* Ag2HgSnTe3S in #8, (010) face: r²SCAN surface energy γ 0.30 J/m2
* tetragonal CdBe$_{4}$Te$_{5}$ in I-4: the study of doping limits (r²SCAN+rVV10, against HSE06's band edges) E$_{F}$ − E$_{V}$ at the p-type doping limit -0.71 eV, n-type pinning energy below the CBM 0.89 eV
* Sc3AlC4 in Immm, (001) surface: GGA-PBEsol WF 2.40 eV
* orthorhombic Sr$_{2}$F$_{5}$ in Ibam: r²SCAN+rVV10 atomic volume 13.8 Å^3/atom
* trigonal C$_{5}$N$_{6}$ in P3$_{2}$21: HSE computed band gap E$_{g}$ 3.67 eV
* orthorhombic Ba$_{4}$Nb$_{14}$O$_{23}$ in Cmmm, $\mathrm{Co_{i}}$: r²SCAN binding energy E$_{b}$ of one inserted Co atom -3.29 eV, ΔV on adding one Co atom 10.7 Å^3, ΔM$_{tot}$ of the cell on adding one Co atom 3.08 Bohr magnetons
* cubic CeIr$_{2}$(111) surface in Fd-3m: GGA-PBEsol WF 3.26 eV
* triclinic Sr$_{2}$FeIrO$_{6}$(10-1) surface in P-1: r²SCAN surface energy γ 1.32 J/m2
* Mg2GeO4 in Fd-3m, interstitial Sn: the study of a defect (r²SCAN, against HSE06's band edges) defect formation energy E$_{f}$ (E$_{F}$ at midgap, most favorable chemical potentials) 5.39 eV, ΔE$_{f}$ of the interstitial (E$_{F}$ at mid-gap, μ of the pure element) 5.39 eV
* orthorhombic Tc$_{2}$FeSn$_{3}$ in Cmmm: r²SCAN crystal density 8.47 g/cm^3, atomization energy per atom 4.45 eV atom⁻¹, DOS(E$_{F}$) 0.58 per eV per atom
* monoclinic Ag$_{4}$In$_{4}$(TeO$_{4}$)(SeO$_{4}$)$_{7}$ in Cm: r²SCANh computed band gap E$_{g}$ 2.28 eV
* monoclinic Sc$_{2}$Ti$_{3}$Si$_{4}$ in P2$_{1}$/c: r²SCAN atomic volume 16.4 Å^3/atom
* tetragonal Zn$_{2}$SiTe$_{4}$ in I-42m, neutral $\mathrm{V_{Zn}}$: r²SCAN vacancy-induced Δμ$_{tot}$ 1.98 Bohr magnetons
* L10 PdAg: r²SCAN net magnetic moment μ 0.00 Bohr magnetons per atom
* hexagonal GeSb$_{2}$Te$_{4}$: r²SCAN+rVV10 crystal density 6.33 g/cm^3, atomization energy per atom 2.91 eV atom⁻¹ [lab value: density 6.467 g/cm³ (stable, layered, calculated from lattice parameters)]
* tetragonal Zn$_{2}$AuAlS$_{4}$ in I-42m: r²SCAN (remark: without LO-TO splitting) maximum zone-center phonon frequency (no LO-TO splitting) 454 cm-1
* orthorhombic HoPdSn in Pnma: r²SCAN atomic volume 21.7 Å^3/atom [lab value: volume 21.37 Å³/atom (diffraction)]
* orthorhombic Gd$_{2}$Al$_{3}$(331) surface in Fdd2: r²SCAN (remark: on the second side of (331), next to Gd) r2SCAN activation energy for dissociation of adsorbed H$_{2}$O 0.12 eV, transition-state (TS) energy for H$_{2}$O splitting at the r2SCAN level -0.814 eV
* cubic ordered Ta$_{0.75}$Nb$_{0.25}$ in Fm-3m: r²SCAN K$_{0}$ 196 GPa
* L10 NiCu(100) surface: r²SCAN WF 4.50 eV
* C6H6O8N4F4 in P21/c, (120) surface: r²SCAN+rVV10 surface energy γ 0.19 J/m2
* triclinic C$_{6}$H$_{12}$O$_{8}$·H$_{2}$O in P-1: r²SCAN+rVV10 shear modulus 12 GPa, E-modulus 30 GPa
* cubic Pr$_{3}$Ni$_{6}$Si$_{2}$ in Im-3m: r²SCAN signed spin polarisation of the current (majority +, minority −) 0.00 %, smallest unscreened plasma frequency for any polarisation direction 1.34 eV, intraband plasma frequency maximised over crystal directions 1.34 eV, ρλ figure of merit 56.7 10⁻¹⁶ Ω m², resistivity × electron MFP, best axis 56.7 10⁻¹⁶ Ω m², resistivity scaling figure of merit ρ$_{0}$ × λ (worst axis) 56.7 10⁻¹⁶ Ω m²
* Ti2Sn in I4/mcm: r²SCAN crystal density 6.09 g/cm^3, energy relative to competing phases 192 meV per atom, atomization energy per atom 4.40 eV atom⁻¹, DOS(E$_{F}$) 0.38 per eV per atom